Crystal	Symmetry	System	Theory	Remark	Result	observed
Fe3Pd3Mn2	Pmmm	-1.6% biaxial strain in the (001) plane	DFT-PBEsol	not the ground state	magnetic moment per atom 2.05 μB per atom	-
Cu2SnS2Se	Cmc2_1	-	PET-OMAD-S+D3(BJ) (machine-learned potential)	without LO-TO splitting	highest phonon wavenumber at q = 0 (without LO–TO splitting) 352 cm⁻¹	-
Rh2Ga2Ge	P-3m1	-	AM05	doubtful: the average over energy may be far from the value at the Fermi level itself, and can even change the other way	electronic density of states near the Fermi level (within about 0.2 eV) 0.523 states/eV per atom	-
PtRhCo8	P4/m	+2% biaxial strain in the (001) plane	DFT-PBEsol	-	electronic density of states near the Fermi level (within about 0.2 eV) 1.215 states/eV per atom; electron spin polarization in an energy window around EF -64.51 %; maximum site-projected spin moment 1.703 μB; ⟨σ∥⟩ (tension positive) 4.690 GPa	-
ZrS	P4/nmm	+1% uniaxial strain along [100]	DFT (LDA)	-	electronic density of states near the Fermi level (within about 0.2 eV) 0.709 states/eV per atom; avg. Fermi velocity vF 4.544 10⁵ m/s	-
ilmenite-type MgGeO3	R-3	-1% uniaxial strain along [1-100]	PET-OMAD-S (machine-learned potential)	-	total energy per atom referenced to zero strain 0.866 meV/atom; uniaxial normal stress (compression negative) -2.834 GPa	-
K2InBiI6	R3	-	DFT-HSE06	-	calculated minimum direct band gap 1.882 eV	-
MoCo2PtSi5	Cm	-	DFT-HSE06	doubtful	calculated minimum direct band gap 0.672 eV	-
BaSrCdLaTe4	P2/m	-	DFT-r2SCAN	-	incompressibility 34 GPa	-
Mn2FePb3	Cmmm	-	DFT-r2SCAN	doubtful	ΔEf 0.15 eV atom⁻¹	-
Ti2PdNiSi4	Pm	-2.4% uniaxial strain along [010]	DFT-PBEsol	-	electronic density of states near the Fermi level (within about 0.2 eV) 0.397 states/eV per atom; total energy per atom referenced to zero strain 4.191 meV/atom; uniaxial normal stress (compression negative) -3.963 GPa	-
YLiO2	P6_3/mmc	-	DFT-PBEsol	-	C44 -1.05 GPa; median photon energy hν for optical transitions 8.413 eV	-
Na2CuSnCl6	R3	-	DFT-HSE06	doubtful: it includes the strain energy of another functional's geometry	ΔEf -1.21 eV atom⁻¹	-
EuNi4Sb2	R-3m	-	MACE-MPA-0 (machine-learned potential)	-	C11 157.4 GPa; C12 65.44 GPa; C13 48.60 GPa; C33 116.3 GPa; C44 17.70 GPa	-
Ti3Se4	C2/m	-	DFT-r2SCAN	doubtful	maximum site-projected spin moment 0.585 μB	-
NbTaW4CN5	Pm	-	optB88-vdW	-	electronic density of states near the Fermi level (within about 0.4 eV) 0.370 states/eV per atom	-
Lu2Cu2SrPbS6	Amm2	-	DFT-HSE06	-	longest Sr–X distance (X = first-shell neighbor) 3.085 angstrom	-
Ag3TlGa2Te6	I-4	-	DFT-PBEsol	-	lowest zone-centre optic mode frequency (negative when imaginary) 25.12 cm⁻¹	-
CdNbPt2	P4/mmm	on the lattice of MgNbPt2	TPSS	-	electronic density of states near the Fermi level (within about 0.2 eV) 0.434 states/eV per atom	-
Ti4MoCo	Cmmm	-	RPA@r2SCAN	-	ΔEf -0.12 eV atom⁻¹	-
ScSiSe3	R-3	+4.5% biaxial strain in the (0001) plane, other dimensions held	HSE06+D3	-	calculated minimum direct band gap 2.279 eV; total energy per atom referenced to zero strain 36.10 meV/atom; ⟨σ∥⟩ (tension positive) 4.852 GPa	-
Li2MgBr4	Cmmm	+1.6% uniaxial strain along [010]	Hartree-Fock	-	calculated energy band gap 12.59 eV	-
Ta3C2	Cmcm	-	DFT-PBEsol	-	mass per unit volume 15.36 g/cm^3; mean nearest-neighbour distance 2.165 angstrom; unit cell dimension a 3.099 angstrom; b-axis lattice constant 10.13 angstrom; unit-cell edge length c 7.811 angstrom; average nearest-neighbor distance at the 4-coordinate Ta site 2.247 angstrom	-
C18H10Cl2O2S2	P-1	at 8 GPa	HSE06+D3	-	calculated energy band gap 1.72 eV	C18H10Cl2O2S2 (P-1) at ambient pressure: optical gap = 2.08 eV (295 K, optical spectroscopy)
FeGe2	I4/mcm	-1.5% uniaxial strain along [001]	DFT-PBEsol	-	electronic density of states near the Fermi level (within about 0.2 eV) 0.472 states/eV per atom; electron spin polarization in an energy window around EF -25.71 %; maximum site-projected spin moment 1.168 μB; total energy per atom referenced to zero strain 2.822 meV/atom; uniaxial normal stress (compression negative) -4.382 GPa	unstrained FeGe2 (I4/mcm): ordered moment = 1 μB (for Fe, 4.2 K, approximate)
NbPt2S4Se2	C2/m	at 3 GPa	r2SCAN+D3(BJ)	-	volume per atom 19.0 Å^3/atom	-
SrNbPO2	P4/mmm	-	DFT-PBEsol	-	volume per atom 16.3 Å^3/atom	-
Rb2CdGeO4	I-4	-	MACE-MPA-0 (machine-learned potential)	-	incompressibility 46 GPa	-
Hg4SnS4Te	R3m	-	rVV10	doubtful: it includes the strain energy of another functional's geometry	ΔEf -0.13 eV atom⁻¹	-
SrMg2Au2Sn2	R-3m	-	DFT-HSE06	-	ΔEf -0.55 eV atom⁻¹	-
Sr4O2TeSe	Amm2	-	DFT-r2SCAN	-	volume per atom 27.1 Å^3/atom	-
SrGeS2	P4/mmm	-	DFT-HSE06	doubtful: it includes the strain energy of another functional's geometry	ΔEf -1.11 eV atom⁻¹	-